Formula & Symmetry & System & Functional & Remark & Result & lab value \\
\hline
Zn6Si2NF & Fm-3m & - & r2SCAN & - & ρ 5.494 g/cm³; average distance from each atom to its closest neighbor 2.226 angstrom; lattice constant a 8.349 angstrom; average distance from the Zn site to its 2 nearest neighbors 2.087 angstrom & - \\
Mo3Re5 & P4/mmm & - & PBEsol & - & ρ 17.00 g/cm³; average distance from each atom to its closest neighbor 2.681 angstrom; lattice constant a 3.098 angstrom; unit-cell edge length c 12.41 angstrom; d_avg (Re site to first-shell neighbours) 2.840 angstrom & - \\
Na2AlCoO4 & P2/m & - & r2SCAN & - & ρ 4.367 g/cm³; average distance from each atom to its closest neighbor 2.018 angstrom; lattice constant a 4.962 angstrom; b-axis length 2.872 angstrom; unit-cell edge length c 5.484 angstrom; lattice angle β of the conventional cell 107.6 degrees & - \\
HgZn3Se3Te & R3m & - & PBEsol & - & ρ 6.244 g/cm³; average distance from each atom to its closest neighbor 2.478 angstrom; lattice constant a 4.149 angstrom; unit-cell edge length c 40.73 angstrom; average distance from the Hg site to its 4 nearest neighbors 2.662 angstrom & - \\
Ba3Hf2O7 & I4/mmm & - & r2SCAN & - & ρ 7.761 g/cm³; average distance from each atom to its closest neighbor 2.248 angstrom; lattice constant a 4.160 angstrom; unit-cell edge length c 21.78 angstrom; average distance from the Hf site to its 6 nearest neighbors 2.083 angstrom & - \\
ZnSiP2 & Aem2 & - & r2SCAN & - & ρ 3.403 g/cm³; average distance from each atom to its closest neighbor 2.250 angstrom; lattice constant a 7.588 angstrom; b-axis length 7.562 angstrom; unit-cell edge length c 10.57 angstrom; average distance from the Si site to its 4 nearest neighbors 2.264 angstrom & ZnSiP2 (chalcopyrite, I-42d): density 3.35 g/cm³ (pycnometric) \\
WSn3S2Se6 & P3m1 & - & r2SCAN+rVV10 & - & ρ 6.312 g/cm³; average distance from each atom to its closest neighbor 2.653 angstrom; lattice constant a 3.598 angstrom; unit-cell edge length c 25.29 angstrom; average distance from the Sn site to its 6 nearest neighbors 2.679 angstrom & - \\
SnTaVS6 & P-31c & - & rev-vdW-DF2 & - & ρ 4.901 g/cm³; average distance from each atom to its closest neighbor 2.439 angstrom; lattice constant a 6.149 angstrom; unit-cell edge length c 11.24 angstrom & - \\
SrMg2Ti2O7 & P1 & Cm order with 67% unlike pairs & HSE06 & - & ρ 4.200 g/cm³; average distance from each atom to its closest neighbor 1.942 angstrom & - \\
NiPdSn2S6 & Cm & - & r2SCAN+rVV10 & - & ρ 4.350 g/cm³; average distance from each atom to its closest neighbor 2.328 angstrom; lattice constant a 14.73 angstrom; b-axis length 3.517 angstrom; unit-cell edge length c 9.177 angstrom; lattice angle β of the conventional cell 107.2 degrees & - \\
Ta2AgTe4 & P3m1 & - & r2SCAN+rVV10 & - & ρ 8.955 g/cm³; average distance from each atom to its closest neighbor 2.758 angstrom; lattice constant a 3.731 angstrom; unit-cell edge length c 15.08 angstrom; average distance from the Ta site to its 6 nearest neighbors 2.794 angstrom & - \\
BeCu2SnSe4 & Ama2 & - & r2SCAN & - & ρ 5.453 g/cm³; average distance from each atom to its closest neighbor 2.323 angstrom; lattice constant a 7.872 angstrom; b-axis length 7.987 angstrom; unit-cell edge length c 11.06 angstrom & - \\
CoIr3 & Pm-3m & - & PBEsol & - & ρ 20.03 g/cm³; average distance from each atom to its closest neighbor 2.651 angstrom; lattice constant a 3.749 angstrom; average distance from the Co site to its 12 nearest neighbors 2.651 angstrom & - \\
Gd2Ni8AlGe & Immm & - & PBEsol & - & ρ 8.941 g/cm³; average distance from each atom to its closest neighbor 2.477 angstrom; lattice constant a 4.977 angstrom; b-axis length 7.934 angstrom; unit-cell edge length c 8.312 angstrom; average distance from the Al site to its 8 nearest neighbors 2.427 angstrom & - \\
Si4CN3 & Cmmm & - & r2SCAN & - & ρ 3.799 g/cm³; average distance from each atom to its closest neighbor 2.066 angstrom; lattice constant a 5.913 angstrom; b-axis length 8.312 angstrom; unit-cell edge length c 2.959 angstrom; average distance from the Si site to its 6 nearest neighbors 2.087 angstrom & - \\
CClF3 & Cmc21 & - & HSE06+D3 & - & ρ 2.055 g/cm³; average distance from each atom to its closest neighbor 1.414 angstrom & - \\
BaSb3 & P21/c & at 8 GPa & r2SCAN & - & ρ 7.238 g/cm³; average distance from each atom to its closest neighbor 3.056 angstrom; min. Ba–1NN distance 3.375 angstrom; longest Ba–neighbour distance in the first coordination sphere 3.492 angstrom; relative volume change -22.86 % & - \\
UNiSb2 & P4/nmm & - & PBEsol & not the ground state & ρ 10.90 g/cm³; average distance from each atom to its closest neighbor 2.793 angstrom; lattice constant a 4.298 angstrom; unit-cell edge length c 8.911 angstrom; average distance from the Ni site to its 4 nearest neighbors 2.585 angstrom & a = 4.322, c = 9.081 Å \\
FeNi2Pd2Cu3 & P4mm & - & PBEsol & - & ρ 9.985 g/cm³; average distance from each atom to its closest neighbor 2.471 angstrom; lattice constant a 3.790 angstrom; unit-cell edge length c 6.675 angstrom; average distance from the Fe site to its 12 nearest neighbors 2.571 angstrom & - \\
VPd3 & Pm-3m & +3% uniaxial strain along [001] & r2SCAN & - & ρ 10.40 g/cm³; average distance from each atom to its closest neighbor 2.720 angstrom; min. Pd–1NN distance 2.720 angstrom; longest Pd–neighbour distance in the first coordination sphere 2.773 angstrom; mean strain normal to the load axis -0.760 % & - \\
Ge3ZnS4 & R-3m & - & r2SCAN & - & ρ 4.543 g/cm³; average distance from each atom to its closest neighbor 2.640 angstrom; lattice constant a 3.771 angstrom; unit-cell edge length c 36.63 angstrom; average distance from the Ge site to its 6 nearest neighbors 2.687 angstrom & - \\
CoAgInSb & P2/m & - & r2SCAN & - & ρ 8.486 g/cm³; average distance from each atom to its closest neighbor 2.635 angstrom; lattice constant a 5.349 angstrom; b-axis length 4.033 angstrom; unit-cell edge length c 7.332 angstrom; lattice angle β of the conventional cell 93.44 degrees & - \\
Co3CuAl4 & P3m1 & - & r2SCAN+rVV10 & - & ρ 5.604 g/cm³; average distance from each atom to its closest neighbor 2.501 angstrom; lattice constant a 2.678 angstrom; unit-cell edge length c 16.62 angstrom; d_avg (Al site to first-shell neighbours) 2.624 angstrom & - \\
NbCu2 & Immm & - & PBEsol & - & ρ 9.039 g/cm³; average distance from each atom to its closest neighbor 2.601 angstrom; lattice constant a 2.601 angstrom; b-axis length 3.938 angstrom; unit-cell edge length c 7.893 angstrom; average distance from the Nb site to its 12 nearest neighbors 2.677 angstrom & - \\
AlN & Fm-3m & +0.75% uniaxial strain along [001] & HSE06 & - & ρ 4.143 g/cm³; average distance from each atom to its closest neighbor 2.011 angstrom; min. Al–1NN distance 2.011 angstrom; longest Al–neighbour distance in the first coordination sphere 2.031 angstrom; mean strain normal to the load axis -0.204 % & unstrained AlN (hexagonal, P63mc): density 3.25 g/cm³ (293 K) \\
B6AlPSb6 & Imm2 & - & r2SCAN & - & ρ 5.486 g/cm³; average distance from each atom to its closest neighbor 2.217 angstrom; lattice constant a 3.733 angstrom; b-axis length 26.00 angstrom; unit-cell edge length c 5.322 angstrom; average distance from the B site to its 4 nearest neighbors 2.264 angstrom & - \\
ScNb2Al4 & I4/mmm & - & PBEsol & - & ρ 4.583 g/cm³; average distance from each atom to its closest neighbor 2.705 angstrom; lattice constant a 6.736 angstrom; unit-cell edge length c 5.409 angstrom; average distance from the Sc site to its 20 nearest neighbors 3.346 angstrom & - \\
Cr3NiN & P-4m2 & - & PBEsol & - & ρ 7.378 g/cm³; average distance from each atom to its closest neighbor 2.000 angstrom; lattice constant a 3.712 angstrom; unit-cell edge length c 3.736 angstrom; average distance from the Ni site to its 12 nearest neighbors 2.631 angstrom & - \\
Nb2VSe4Te2 & P3m1 & - & rev-vdW-DF2 & - & ρ 6.304 g/cm³; average distance from each atom to its closest neighbor 2.639 angstrom; lattice constant a 3.484 angstrom; unit-cell edge length c 20.25 angstrom; average distance from the Nb site to its 6 nearest neighbors 2.615 angstrom & - \\
MnPd3Ni4 & I4/mmm & - & PBEsol & - & ρ 10.24 g/cm³; average distance from each atom to its closest neighbor 2.570 angstrom; lattice constant a 3.696 angstrom; unit-cell edge length c 14.46 angstrom; average distance from the Mn site to its 12 nearest neighbors 2.581 angstrom & - \\
WSSe & Cm & - & r2SCAN+D3(BJ) & - & ρ 8.456 g/cm³; average distance from each atom to its closest neighbor 2.443 angstrom; lattice constant a 12.90 angstrom; b-axis length 3.236 angstrom; unit-cell edge length c 5.590 angstrom; lattice angle β of the conventional cell 96.92 degrees & - \\
Mg8SeTe7 & R3m & - & r2SCAN & - & ρ 3.701 g/cm³; average distance from each atom to its closest neighbor 2.751 angstrom; lattice constant a 4.521 angstrom; unit-cell edge length c 88.70 angstrom; average distance from the Mg site to its 4 nearest neighbors 2.771 angstrom & - \\